At the DFT (r2SCAN) level, Cu2 Ge1 Se3 (space group Cmc21) shows a volume of 21.6 Å³ per atom. Experiment gives Cu2 Ge1 Se3 (Cc) a volume of 21.48 Å³/atom (293 K, diffraction). At the hybrid DFT (HSE06) level, Ca1 In2 Te4 (space group I422) shows a volume of 34.3 Å³ per atom. At the DFT (r2SCAN) level, Hf4 Ru5 Y1 (space group P4/mmm) shows a volume of 17.4 Å³ per atom. According to r2SCAN+D3(BJ), Nb2Sn3S7Se3 (space group Cm) has a volume of 23.6 Å³ per atom. According to PET-MAD-S 1.6 (machine-learned potential), B1 Ga1 N2 (space group P3m1) has a volume of 8.6 Å³ per atom. At the DFT (PBEsol) level, D019 Ti3Sn (space group P63/mmc) shows a volume of 17.4 Å³ per atom. According to r2SCAN+rVV10, Se4 Sn3 (space group C2/m) has a volume of 27.5 Å³ per atom. According to HSE06+D3, ScSbSeTe2 (space group C2/m) has a volume of 30.1 Å³ per atom. According to rev-vdW-DF2, Co1 Mo2 Ni1 Ti4 (space group I4/mmm) has a volume of 14.3 Å³ per atom. According to SevenNet-l3i5 (machine-learned potential), Cu1 In1 Te2 (space group Fdd2) has a volume of 31.2 Å³ per atom. Experiment gives Cu1 In1 Te2 (I-42d) a volume of 29.33 Å³/atom (diffraction). At the DFT (PBEsol) level, MgLa2P2 (space group P4/mbm) shows a volume of 23.4 Å³ per atom. At the DFT (r2SCAN) level, Al4 As1 Ga1 P4 (space group Cm) shows a volume of 20.9 Å³ per atom. At the WC level, Ba1 Ge2 Rh1 Sn1 (space group Fmm2) shows a volume of 22.8 Å³ per atom. At the PET-MAD-S 1.6 (machine-learned potential) level, CaBi (space group P4/mmm) shows a volume of 30.3 Å³ per atom. At the DFT (r2SCAN) level, F3 Li2 Na1 O3 W1 (space group R3) shows a volume of 11.1 Å³ per atom. At the DFT (PBEsol) level, Fe1 Mn2 Ni3 Pd2 (space group P2/m) (remark: not the ground state) shows a volume of 12.4 Å³ per atom. According to DFT (PBEsol), Ir3 Sc4 (space group R-3m) has a volume of 18.2 Å³ per atom. According to r2SCAN+rVV10, F3 Ge3 N1 O4 (space group R3) has a volume of 15.6 Å³ per atom. At the DFT (r2SCAN) level, Co2 Mo3 Ni1 Si3 (space group P3m1) shows a volume of 14.1 Å³ per atom. According to DFT (PBEsol), FeGeO3 clinopyroxene has a volume of 11.0 Å³ per atom. When it is measured, the volume is 11.36 Å³/atom (diffraction). According to SevenNet-l3i5 (machine-learned potential), La2 O1 S2 (space group Cmc21) has a volume of 23.1 Å³ per atom. According to DFT (PBEsol), Na1 O3 (space group Imm2) has a volume of 12.7 Å³ per atom. In experiments on Na1 O3 (Imm2), the volume is 13.33 Å³/atom (diffraction). At the GFN1-xTB (tight binding) level, hexagonal-diamond Ge shows a volume of 24.3 Å³ per atom. In experiments on Ge (Fd-3m), the volume is 22.64 Å³/atom (298 K, diffraction). According to MEAM (force field), Co1 Fe6 Mn3 Ni6 (space group I4mm) has a volume of 11.6 Å³ per atom.